DFT results

trigonal UV2O6 (P-31m), (11-20) face, 9.9 Å slab by r²SCAN → calculated band gap 0.25 eV
rhombohedral VSb3Se8 (R-3m) by LDA → calculated band gap 0.00 eV
monoclinic Al8P5BiAs2 (Pm) by GW (G0W0 from r²SCAN) → calculated band gap 0.90 eV
tetragonal Sn3Te (P4/mmm), (110) face, 12.3 Å slab by r²SCAN → calculated band gap 0.00 eV
Fe5Co3Pd2 (P4/mmm), (101) surface, 8.1 Å film by HSE → calculated band gap 0.00 eV
rhombohedral BeZn3Se3S (R3m) by HSE → calculated band gap 3.04 eV
hexagonal LaRuIn (P-62m), (10-10) face, 12.9 Å slab by HISS → calculated band gap 0.00 eV
monoclinic Ti2V3C4 (C2/m), (001) face, 12.7 Å slab by HISS → calculated band gap 0.00 eV
monoclinic barium pyrovanadate (Ba2V2O7) (C2/m), (110) face, 6.2 Å slab by HSE → calculated band gap 4.91 eV; vs experiment: bulk Ba2V2O7 (P-1): band gap = 3.09 eV (powder, UV-visible absorption edge)
MgPdAu6 (Fmmm) by WC → calculated band gap 0.00 eV
tetragonal ZrPd2Ag (P4/mmm), (110) face, 4.8 Å slab by vdW-DF-cx → calculated band gap 0.00 eV
tetragonal Ni2GaSi (P4/mmm), (110) face, 5.9 Å slab by MS-PBEl → calculated band gap 0.00 eV
PdCu4Zn5 (P4/mmm) by HSE → calculated band gap 0.00 eV
YB (Cmcm), (100) surface, 8.8 Å film by HSE → calculated band gap 0.00 eV
cubic palladium phosphide sulfide (PdPS) (P213) by GGA-PBEsol → calculated band gap 0.00 eV; vs experiment: PdPS (Pbcn): band gap = 1.4 eV (single crystal, 300 to 450 K, thermal gap, twice the activation energy, resistivity vs temperature)
orthorhombic Ti4CoIr3 (Cmmm) by HSE12 → calculated band gap 0.00 eV
Sc2PtPd, (110) thin film, thickness ~9 Å, Li replacing the outermost Pd atoms by GGA-PBEsol → calculated band gap 0.00 eV
monoclinic Tc2P3 (C2/m), (100) face, 10.2 Å slab by vdW-DF2 → calculated band gap 0.00 eV
monoclinic Zr5S2 (C2/c), (001) face, 9.6 Å slab by HSE → calculated band gap 0.00 eV
Y3Cu2 (Cmmm), (100) surface, 4.4 Å film by MS0 → calculated band gap 0.00 eV
hexagonal La6AlSb2 (P-62m) by optB88-vdW → calculated band gap 0.00 eV
hexagonal sodium peroxide (NaO) (P63/mmc), (11-20) face, 9.2 Å slab by HSE → calculated band gap 3.05 eV
tetragonal KLiZnTe2 (I-4m2) by HSEsol → calculated band gap 2.28 eV
SrAgBi (P4/nmm), (001) surface, 7.5 Å film by HSE → calculated band gap 0.15 eV